Calculated properties

tetragonal KAlTe2 (I4/mcm) | DFT-r2SCAN | B0: 21 GPa
AlTi4N3 MAX phase | DFT-r2SCAN | calculated band gap Eg: 0.00 eV [expt.: band gap = 0 eV (a metal, no gap)]
cubic Mn3ZnC (Pm-3m) | r2SCAN+DMFT at 600 K with a fixed double counting, paramagnetic | charge gap of the paramagnetic DMFT solution: 0.0 eV | largest equal-time local moment along one axis in DMFT: 2.82 μB | largest screened local moment along one axis from paramagnetic DMFT: 2.24 μB
Ca2NCl (R-3m) | DFT-HSE06 | calculated band gap Eg: 3.47 eV
L10 FePt (P4/mmm) | DFT-r2SCAN | maximum atomic magnetic moment μ_max: 3.29 μB | μ_0M_s: 1.49 T | modulus of the electron spin polarization P(EF): 56 % | lowest energy among non-FM spin configurations, referenced to FM: 24 meV per magnetic atom [expt.: ordered moment = 2.8 μB (for Fe, by neutron diffraction, on a bulk sample), net moment = 1.7 μB/atom]
orthorhombic Ru2Si(013) surface (Pnma) | DFT-r2SCAN | surface energy σ: 2.30 J m-2
NdMnSi2 (Cmcm) | DFT-r2SCAN | B0: 85 GPa
hexahydroborite (Ca[B(OH)4]2·2H2O), (100) surface | r2SCAN+rVV10 | surface energy σ: 0.31 J m-2